monazite CePO4 / r2SCAN0 / bulk modulus K: 125 GPa [lab value: bulk modulus = 121 GPa (polycrystal)]
orthorhombic InVO4 / PBE, Reuss's bound, as under hydrostatic pressure / bulk modulus K: 73 GPa [lab value: bulk modulus = 69 GPa (CrVO4-type)]